Crystal & Symmetry & Case & Theory & Remark & Result & expt. \\
\hline
alpha-PbF2 & Pnma & (001) surface, 7.8 Å film & AM05 & - & E$_{vac}$ − E$_{VBM}$ 6.40 eV & - \\
zinc-blende InP (110) & No. 216 & 6.2 Å thick & PBE+D3 & - & E$_{vac}$ − E$_{VBM}$ 5.11 eV & ionisation energy = 5.69 eV ((110) face, photoelectric threshold) \\
A15 HgTi$_3$ & - & neutral mercury-on-titanium antisite defect, 32-site supercell & r²SCAN & - & density of states within about 0.4 eV of the Fermi energy 1.064 states/eV per atom & - \\
Cd$_5$S$_2$SeTe$_2$ & No. 8 & neutral sulfur vacancy (site 2 of 2), 30-site supercell & r²SCAN & - & average outward breathing displacement of the defect's nearest neighbours -0.162 Å; largest atomic shift in the host crystal 0.842 Å & - \\
Sn4S7Se & R3m & neutral S vacancy (site 3 of 3), 24-atom cell, from the pure elements & rSCAN & doubtful: it includes the strain energy of another functional's geometry & ΔE$_f$ 1.83 eV & - \\
Co & Fm-3m & (110) surface, 3.7 Å film & SevenNet-l3i5 (machine-learned potential) & - & surface energy γ 2.36 J/m2 & Co (Fm-3m): mean surface energy = 2.282 J/m² (high temperature, near melting point) \\
AlTi$_4$C$_2$Sb & No. 187 & gallium on the aluminum site, 1 of 4 replaced & PBE & doubtful: it includes the strain energy of another functional's geometry & substitution energy E$_{sub}$ -0.20 eV & - \\
ZnHgSeTe (11$\bar{2}$0) & No. 160 & 8.6 Å thick & HSE06 & - & EA 4.05 eV & - \\
scacchite (MnCl2) & R-3m & sheet, 1 layer & rev-vdW-DF2 & not the ground state & highest spin moment of any atom 4.437 μB & - \\
BiTlSeTe (11$\bar{2}$0) & No. 160 & 4.4 Å thick & HSE06@PBE & - & theoretical lowest direct band-gap energy E$_{dir}$ 1.847 eV & - \\
Sr₂CaAsBr₃ & P4/mmm & - & LAK & - & average electron effective mass 0.44 m_e & - \\
InGaO$_3$ (indium gallium oxide) & No. 194 & neutral fluorine at an interstitial site, pure-element reservoirs, 30-atom supercell & SevenNet-0 (machine-learned potential) & - & ΔE$_f$ -0.33 eV & - \\